PBE run on AuCoCu in P3m1 finished: density of electronic states g(E) within roughly 0.4 eV on either side of the Fermi level = 0.927 states/eV per atom, largest atomic spin magnetic moment = 1.837 μ_B
GW (G0W0 from PBE) run on SnSi3 in P-4m2, +0.75% uniaxial strain along [110] finished: computed min. direct gap = 0.847 eV
RPBE run on In2Pd9Sn in P-3m1 (remark: doubtful: it includes the strain energy of another functional's geometry) finished: heat of formation = -0.4 eV atom⁻¹
HSE06 run on GeSi7C8 in R3m finished: computed min. direct gap = 3.769 eV
r²SCAN run on InN4ScY2 in R3m finished: hole conductivity effective mass (directional harmonic mean) = 0.447 m_0
PBE run on gallium monoarsenide (GaAs) finished: cell volume per atom = 24 Å^3/atom [observed: volume 22.59 Å³/atom (diffraction)]
SevenNet-0 (machine-learned potential) run on C2TiW3 in P6_3/mmc finished: stiffness matrix element C44 = 21.87 GPa
revPBE run on Co3Rh in Cmmm (remark: doubtful: it includes the strain energy of another functional's geometry) finished: heat of formation = 0.1 eV atom⁻¹